Calculated properties

When Fe2Pt3Pd3 in P4mm is calculated with PBEsol, the volume is 14.2 Å³ per atom.

When GaScO3 in P63/mmc, #194 is calculated with PET-OMat-S+D3(BJ) (machine-learned potential), the volume is 11.2 Å³ per atom.

We ran MACE-MPA-0 (machine-learned potential) on SnTaSr2O6 in P4/mmm, #123 (at p = 3 GPa) and found that its volume is 13.5 Å³ per atom.

When Cu2CdO3 in I-4m2, #119 is calculated with PBE, the volume is 12.8 Å³ per atom.

We ran PET-MAD-S 1.6 (machine-learned potential) on Ga5N2As3 in Imm2, #44 and found that its volume is 17.5 Å³ per atom.

Measurements on CsVI3 (P63/mmc) find a volume of 38.72 Å³/atom (diffraction). When CsVI3 in P63/mmc (spins alternating (10-10) planes) is calculated with r2SCAN, the volume is 40.6 Å³ per atom.

When Zn2GeSiN4 in Pc, #7 (biaxial ε∥ = -1.5%, (010) plane) is calculated with PBEsol, the volume is 10.6 Å³ per atom.

When Pt2NiCu3 in P-3m1 is calculated with PBE, the volume is 13.3 Å³ per atom.

Experimentally, TiN (Fm-3m) has a volume of 9.51 Å³/atom (diffraction). When delta-titanium nitride is calculated with LAK, the volume is 9.8 Å³ per atom.

We ran MACE-MPA-0 (machine-learned potential) on CoFeSi4 in Imma, #74 and found that its volume is 13.0 Å³ per atom.

We ran WC on ZrTiSi2 in P21/m and found that its volume is 16.1 Å³ per atom.

We ran PBEsol on Al2InSb2As in P3m1, #156 and found that its volume is 28.9 Å³ per atom.

Experiment gives LiAsSe2 (Cc) a volume of 21.74 Å³/atom (100 K, diffraction). We ran r2SCAN on LiAsSe2 in R-3m, #166 and found that its volume is 20.6 Å³ per atom.

When SnTi3S8 in P-4m2, #115 (at p = 5 GPa) is calculated with PBE, the volume is 18.3 Å³ per atom.

When GeSi3 in C2/m, #12 is calculated with Tersoff (force field), the volume is 20.6 Å³ per atom.

As measured, unstrained FeCaSi2O6 (C2/c) has a volume of 11.35 Å³/atom (diffraction). We ran PET-OMat-S (machine-learned potential) on FeCaSi2O6 in C2/c, #15 (biaxial ε∥ = +1%, (100) plane) and found that its volume is 11.9 Å³ per atom.